Calculated properties

AgMnF6 [P-1] by HSE => calculated band-gap energy 2.3 eV
K2BH4 [P21/m] by HSE => calculated band-gap energy 0.0 eV
SrSi2B2O8 [Pnma] by HSE => calculated band-gap energy 7.5 eV
monoclinic K2SiTe4 [P2_1/c] by HSEsol => calculated band-gap energy 2.2 eV
trigonal Ba3Bi2TeO9 [P-3c1] by HSE => calculated band-gap energy 3.1 eV
RbBaSiO3(OH) [P21] by HSE => calculated band-gap energy 5.6 eV
tetragonal SrCa(O2)2 [P4/mmm] by r²SCAN => calculated band-gap energy 3.5 eV
monoclinic Ag2HgGeSe3S [Cm] by G0W0 with spin-orbit coupling => calculated band-gap energy 0.7 eV
orthorhombic Mg2TaN3 [Cmc2_1] by HSE => calculated band-gap energy 4.2 eV
MoAlB MAB phase by r²SCAN => calculated band-gap energy 0.0 eV; vs measured: band gap = 0 eV (metallic, no gap)
AcBi3S6 [P21/m] by HSE06 with spin-orbit coupling => calculated band-gap energy 1.4 eV
YHf3N4 [P63/mmc] by r²SCAN => calculated band-gap energy 0.0 eV
orthorhombic LiVN2 [Pna2_1] by r²SCAN => calculated band-gap energy 1.6 eV
MgSiAsP [Cc] by HSE => calculated band-gap energy 1.8 eV
orthorhombic SrTeO4 [Pbcn] by DD-r²SCANH with spin-orbit coupling => calculated band-gap energy 6.2 eV
LiNbO3-type MgSnO3 by HSE => calculated band-gap energy 4.1 eV; vs measured: MgSnO3 (phase not stated): optical gap = 3.38 eV (film, direct allowed, spray-deposited from 1:1 Mg:Sn solution, annealed at 500 C, Tauc plot)
monoclinic C2H6SeSCl2 [P2_1] by HSE => calculated band-gap energy 3.8 eV
cubic ZrRhAs [F-43m] by HSE => calculated band-gap energy 1.7 eV
rhombohedral MgB9N [R-3m] by HSE => calculated band-gap energy 2.4 eV
tetragonal ZnBeSn2N4 [I-4] by HSE => calculated band-gap energy 1.7 eV
Ba2Sc2O5 [Ima2] by HSE => calculated band-gap energy 4.2 eV
Ruddlesden-Popper Sr2TiO4 [I4/mmm] by r²SCAN => calculated band-gap energy 2.4 eV; vs measured: band gap = 3.25 eV (powder, photoelectrochemical photocurrent spectrum)
tetragonal BiCu3Se4 [I-42m] by HSE => calculated band-gap energy 0.0 eV
Ba2ZnO3 [C2/c] by HSE => calculated band-gap energy 4.4 eV
layered hexagonal MgMoN2 by HSE => calculated band-gap energy 1.2 eV
monoclinic Li2MgGeO4 [Pc] by r²SCAN => calculated band-gap energy 4.8 eV; vs measured: Li2MgGeO4 (orthorhombic Pmn2_1, Pmn21): band gap = 5.47 eV (powder, 300 K, diffuse reflectance spectroscopy)
CrAlGe [F222] by r²SCAN => calculated band-gap energy 0.0 eV
trigonal BiTiRuO6 [P312] by HSE => calculated band-gap energy 1.5 eV
cubic Pb7SnTe8 [Fm-3m] by HSE (remark: without spin-orbit coupling) => calculated band-gap energy 0.7 eV
monoclinic Al4GeO8 [C2/m] by HSE => calculated band-gap energy 5.9 eV
tetragonal BaAg6As2 [P4/mmm] by HSE06 with spin-orbit coupling => calculated band-gap energy 0.0 eV
monoclinic K2LiVO4 [C2/m] by HSE => calculated band-gap energy 5.7 eV